Computed values

DD-RSH-CAM gives C$_{5}$H$_{5}$BO$_{4}$ [P2$_{1}$/c] (+2.4% biaxial strain in the (001) plane, other dimensions held) a theoretical lowest direct bandgap of 5.510 eV.

r²SCAN gives SrMg2Cu [Cmcm] a volume of 25.3 Å3/atom.

HSE gives AlIn$_{2}$BP$_{4}$ [Amm2] a theoretical E$_{g}$ of 1.04 eV.

SCAN0 gives ordered Cd$_{0.8}$Zn$_{0.2}$Se [I$\bar{4}$] (-2.4% biaxial strain in the (001) plane) a theoretical lowest direct bandgap of 2.395 eV.

HSE06+D3(BJ) predicts that Mo$_{2}$NbS$_{3}$Se$_{3}$ [P3m1] (remark: doubtful: it includes the strain energy of another functional's geometry) has a ΔE$_{f}$ of -0.94 eV per atom.

PET-OMAD-S (machine-learned potential) gives Ga$_{5}$BP$_{4}$Sb$_{2}$ [P3m1] a C44 of 33.29 GPa, a VRH Poisson's ratio of 0.300, a Vickers hardness (empirical model) of 4.942 GPa, a longitudinal acoustic velocity (polycrystalline average) of 4.894 km/s, a transverse sound velocity v$_{t}$ of the polycrystalline aggregate of 2.616 km/s and an elastic-constant Debye temperature T$_{D}$ of 315.2 K.

TPSS gives CuPt$_{3}$Ge$_{6}$ [R$\bar{3}$m] (+2% uniaxial strain along [0001]) an electronic DOS in a window of about ±0.2 eV centered on the Fermi energy of 0.350 states/eV per atom.

GGA-PBEsol predicts that Al$_{6}$BAs$_{7}$ [R3m] (on the lattice of Al6BP7) has an electron effective mass m* of 0.17 m₀.

r²SCAN gives HgAuLa$_{2}$Si$_{2}$ [P$\bar{6}$m2] an electronic DOS in a window of about ±0.2 eV centered on the Fermi energy of 0.647 states/eV per atom.

r²SCAN gives magnesium diarsenate (Mg$_{2}$As$_{2}$O$_{7}$) [C2/m] (on the lattice of Mg2Ta2O7) an electron effective mass m* of 0.38 m₀.

PET-OMat-S (machine-learned potential) gives Co$_{2}$RhSc$_{3}$ [I4/mmm] (I4/mmm order with 67% unlike pairs) a volume of 15.8 Å3/atom.

r²SCAN gives Sn$_{4}$NiMn [P4/mmm] (remark: not the ground state) a ΔE$_{f}$ of 0.02 eV per atom.

r²SCAN gives Ni$_{7}$W [Fm$\bar{3}$m] (+2.4% uniaxial strain along [111], other dimensions held) (remark: doubtful) a net magnetic moment μ of 0.21 Bohr magnetons per atom.

r²SCAN+rVV10 predicts that Mo$_{3}$TaSe$_{8}$ [P$\bar{6}$m2] (+0.8% biaxial strain in the (0001) plane) has an electronic DOS in a window of about ±0.4 eV centered on the Fermi energy of 0.197 states/eV per atom.

LDA predicts that tolbachite (copper dichloride) [C2/m] has a net magnetic moment μ of 0.33 Bohr magnetons per atom.

HSE gives Mn$_{4}$P$_{3}$ [C2/m] a net magnetic moment μ of 1.46 Bohr magnetons per atom.

GGA-PBEsol gives CoScC [P4$_{2}$/mmc] (spins alternating (001) planes) (remark: doubtful) a maximum local spin moment of 0.000 μ_B.

AK13 gives Al4B3P3As4 [R3m] (+0.75% uniaxial strain along [0001]) a theoretical lowest direct bandgap of 0.885 eV.

PET-OMat-S (machine-learned potential) predicts that CdCs$_{2}$PH [P2$_{1}$/m] has a bulk modulus K of 14 GPa.

SCAN+rVV10 gives Fr4K2ICl5 [P-3m1] a theoretical lowest direct bandgap of 3.753 eV.

r²SCAN gives Ni3S [C2/m] (at 15 GPa) an a-axis lattice constant of 7.731 Å, a unit-cell parameter b of 3.395 Å, a lattice constant c of 6.757 Å, a mass per unit volume of 7.989 g/cm^3, an average nearest-neighbor distance of 2.161 Å and a minimum distance from Ni to its nearest neighbors of 2.135 Å.

rVV10 predicts that C$_{3}$Cl$_{3}$N$_{3}$ [C2/c] (at 2 GPa) has a hole effective mass (harmonic mean over directions) of 1.433 m₀.

GGA-PBEsol predicts that Ni$_{2}$RhCr [F222] (-2.4% biaxial strain in the (001) plane) (remark: doubtful: it relaxed to a cell whose proportions differ from the given one's by over 8%) has a net magnetic moment μ of 0.00 Bohr magnetons per atom.

LDA (VWN) predicts that NbHf$_{2}$Se$_{2}$Te$_{4}$ [P3m1] (+4.5% biaxial strain in the (0001) plane) has an electronic DOS in a window of about ±0.2 eV centered on the Fermi energy of 0.448 states/eV per atom.

r²SCAN gives PuZn2 [Fd-3m] a volume of 18.8 Å3/atom. When it is measured, the volume is 19.47 Å³/atom (diffraction).

HSE06+D3 predicts that hexagonal close-packed argon has a volume of 42.5 Å3/atom.

TM gives tungsten(VI) sulfide (WS$_{3}$) [Pm$\bar{3}$m] (-0.5% uniaxial strain along [111]) (remark: doubtful: the k-mesh, or the interpolation on it, may be too coarse) a volume of 25.3 Å3/atom.

TASK predicts that LiSr2AuO4 [P4/mmm] (+2% biaxial strain in the (001) plane) has an electron effective mass m* of 1.42 m₀.

BEEF-vdW gives TiMnTe4 [P-3m1] a net magnetic moment μ of 0.50 Bohr magnetons per atom.

LDA gives AlCdPdHf [F$\bar{4}$3m] a theoretical E$_{g}$ of 0.00 eV.

LDA predicts that lithium hexafluorostannate (Li$_{2}$SnF$_{6}$) [P312] (remark: doubtful: it includes the strain energy of another functional's geometry) has a ΔE$_{f}$ of -2.91 eV per atom.

PET-OMAD-S (machine-learned potential) gives SnTiMoS$_{6}$ [P3m1] (remark: doubtful: it includes the strain energy of another functional's geometry) a ΔE$_{f}$ of -0.76 eV per atom.